DFT results

ScCuSi in No. 194 | PBEsol | volume: 15.5 Å³ per atom
Be8CoIrAl2 in No. 115, 1/1 superlattice | PET-OMat-S (machine-learned potential) | volume: 9.2 Å³ per atom
VAgAu in No. 8, 1/1 superlattice | r2SCAN | volume: 16.3 Å³ per atom
ordered Zr0.5Ti0.5Nb2Cd in No. 47, 2/2 superlattice | r²SCAN+D3(BJ)-ATM | volume: 18.6 Å³ per atom
YSiGe in No. 13, 2/2 superlattice | HSE12s | volume: 20.3 Å³ per atom
CaMgLa2Ga8 in P-4m2, 2 + 2 superlattice | HSE06 | volume: 21.2 Å³ per atom
CoIrPt2Cu2 in No. 8, 2/2 superlattice | PBEsol | volume: 13.1 Å³ per atom
MoPt2 in No. 71 | PET-MAD-S 1.6 (machine-learned potential) | volume: 15.1 Å³ per atom; vs measured: volume 14.77 Å³/atom (diffraction)
Cr2Ir2CoNi in No. 6, 1/1 superlattice | r2SCAN | volume: 11.9 Å³ per atom
Hf2OsIn3 in No. 194 | HISS | volume: 19.6 Å³ per atom
TiWSi2O8 in No. 44, 1/1 superlattice | PBEsol | volume: 9.3 Å³ per atom
ordered Cd0.5Hg0.5AsP in No. 21, 2/2 superlattice | r2SCAN | volume: 24.1 Å³ per atom
ordered CsPbAs0.5P0.5 in No. 160, 1/1 superlattice | PET-OMAD-S (machine-learned potential) | volume: 35.4 Å³ per atom
TlF (thallium fluoride) in No. 63 | LDA | volume: 20.1 Å³ per atom; vs measured: TlF (Pma2): volume 20.52 Å³/atom (diffraction)
ordered Hg0.5Cd0.5S0.5Te0.5 in No. 160 | vdW-DF3-opt2 | volume: 30.6 Å³ per atom
IrFe2Co2Ni in No. 3, 1/1 superlattice | PBEsol | volume: 11.2 Å³ per atom
CrFePt6 in No. 51, 2/2 superlattice | PBEsol | volume: 14.4 Å³ per atom
RbTlK2Cd2O4 in P4mm, 2 + 2 superlattice | SevenNet-l3i5+D3(BJ) (machine-learned potential) | volume: 22.5 Å³ per atom
Cd2TeSSe4 in C2/m, 1 + 1 superlattice | LDA | volume: 23.1 Å³ per atom
YZnAsO in No. 129 | SevenNet-l3i5 (machine-learned potential) | volume: 17.7 Å³ per atom
rhombohedral potassium niobate in No. 160 | PET-OMAD-S+D3(BJ) (machine-learned potential) | volume: 12.6 Å³ per atom; vs measured: KNbO3 (P4mm): volume 12.98 Å³/atom (diffraction)
LaYMnRh2 in No. 59, 2/2 superlattice | PET-OMat-S (machine-learned potential) | volume: 21.2 Å³ per atom
V2MnAl in No. 131 | PBEsol | volume: 12.4 Å³ per atom
Ti4CN in Pmma, 2 + 2 superlattice | BEEF-vdW | volume: 13.1 Å³ per atom
YZrCoNiAl in No. 25, 2/2 superlattice | r2SCAN | volume: 17.1 Å³ per atom
Mn2FeCo in No. 12, 2/2 superlattice | PBEsol | volume: 10.1 Å³ per atom
Ba3PtAu8 in No. 166 | HSE06 | volume: 23.0 Å³ per atom
CrFeCoRu in Pmm2, 4 + 4 superlattice | r2SCAN (remark: doubtful) | volume: 12.6 Å³ per atom
PbSiGe6C2 in No. 44, 1/1 superlattice | r2SCAN | volume: 18.0 Å³ per atom
CdNiSn2N4 in No. 17, 2/2 superlattice | r2SCAN | volume: 14.4 Å³ per atom
HfRhPdAg in Pmmm | r2SCAN | volume: 16.0 Å³ per atom
MgZnO2 in P3m1, 3 + 3 superlattice | r²SCAN+rVV10 | volume: 11.7 Å³ per atom